When monoclinic CaAs2O6 [C2/c] is calculated with r2SCAN, the calculated direct gap Eg^dir is 3.98 eV and the calculated energy gap including spin-orbit interaction is 3.98 eV. When monoclinic Ba2HfSnS6 [P21/c] is calculated with HSE06, the calculated direct gap Eg^dir is 1.36 eV and the calculated energy gap including spin-orbit interaction is 1.35 eV. When monoclinic TlCuGaO4 [P21/m] is calculated with HSE06, the calculated direct gap Eg^dir is 1.37 eV. We ran HSE06 on triclinic Sr16Ge3As2Te7 [P1] and found that its calculated direct gap Eg^dir is 1.63 eV and its calculated energy gap including spin-orbit interaction is 1.51 eV. We ran HSE06 on SrMgBe4N4 [P4/mcc] and found that its calculated direct gap Eg^dir is 3.71 eV and its density ρ is 2.74 g/cm³. When Sc3Cu3Sb4 [I-43d] is calculated with HSE06, the calculated direct gap Eg^dir is 0.63 eV and the calculated energy gap including spin-orbit interaction is 0.45 eV. We ran HSE06 on B1 rubidium bromide and found that its calculated direct gap Eg^dir is 5.53 eV. As measured, RbBr (Fm-3m) has a band gap of 7.4 eV (rocksalt). When tetragonal Ag2ZnSiSe4 [I-4] is calculated with HSE06, the calculated direct gap Eg^dir is 2.01 eV. When Ag2InGaSe4 [I-4] is calculated with HSE06, the calculated direct gap Eg^dir is 1.18 eV and the calculated energy gap including spin-orbit interaction is 1.12 eV. Measurements on AgGa0.5In0.5Se2 (alloy, I-42d) find a band gap of 1.4 eV (optical transmission edge). When monoclinic Ag3Mg2SbO6 [C2/m] is calculated with r2SCANh, the calculated direct gap Eg^dir is 2.23 eV, the calculated energy gap including spin-orbit interaction is 2.22 eV, the density ρ is 6.37 g/cm³ and the formation energy ΔEcp relative to the most competing phases is -60 meV per atom. We ran HSE06 on triclinic Zn5OS4 [P1] and found that its calculated direct gap Eg^dir is 2.76 eV. We ran r2SCAN+rVV10 on MgZnGe2AsP3 [P1] and found that its calculated direct gap Eg^dir is 1.50 eV. When orthorhombic KNaCu2TeS [Pmmn] is calculated with r2SCANh, the calculated direct gap Eg^dir is 2.30 eV, the density ρ is 3.21 g/cm³ and the formation energy ΔEcp relative to the most competing phases is 43 meV per atom. We ran HSE06 on orthorhombic ZnReO3F3 [Pmn21] and found that its calculated direct gap Eg^dir is 4.95 eV and its calculated energy gap including spin-orbit interaction is 4.73 eV. When triclinic Li2GdHfNb20O32 [P1] is calculated with HSE06, the calculated direct gap Eg^dir is 0.90 eV. When monoclinic Ag2BeSiSeS3 [Pc] is calculated with HSE06, the calculated direct gap Eg^dir is 3.28 eV. When monoclinic barium yttrium oxide (BaY2O4) [P2/m] is calculated with HSE06, the calculated direct gap Eg^dir is 4.08 eV. When CuAu-type copper indium sulfide is calculated with HSE06, the calculated direct gap Eg^dir is 1.13 eV and the calculated energy gap including spin-orbit interaction is 1.12 eV. In the lab, CuInS2 (chalcopyrite, I-42d) shows a band gap of 1.53 eV (single crystal, 300 K, spectroscopic ellipsometry) and a band gap of 1.53 eV. When monoclinic Cd2(C4H3O2N2)2(C2O4)·2H2O [P21/c] is calculated with HSE06, the calculated direct gap Eg^dir is 4.47 eV and the calculated energy gap including spin-orbit interaction is 4.42 eV. We ran HSE06 on tetragonal hafnium titanate (HfTiO4) [I41/a] and found that its calculated direct gap Eg^dir is 5.12 eV and its calculated energy gap including spin-orbit interaction is 4.97 eV. When HfTiO4 (orthorhombic, Pbcn) is measured, the optical gap is 3.42 eV (film, as deposited, indirect allowed transition, XPS Hf:Ti 0.48:0.52, optical absorption). When hexagonal Al3BC3 [P63/mmc] is calculated with HSE06+D3, the calculated direct gap Eg^dir is 3.24 eV, the density ρ is 2.74 g/cm³ and the formation energy ΔEcp relative to the most competing phases is 24 meV per atom. In the lab, Al3BC3 (phase not stated) shows a density of 2.58 g/cm³ (ceramic). When InAl3N4 [Cm] is calculated with HSE06, the calculated direct gap Eg^dir is 3.51 eV and the calculated energy gap including spin-orbit interaction is 3.51 eV. We ran HSE06 on Ba2GaNbO6 [P63/mmc] and found that its calculated direct gap Eg^dir is 3.41 eV and its calculated energy gap including spin-orbit interaction is 3.36 eV. When ilmenite-type zinc metagermanate is calculated with HSE06, the calculated direct gap Eg^dir is 4.68 eV.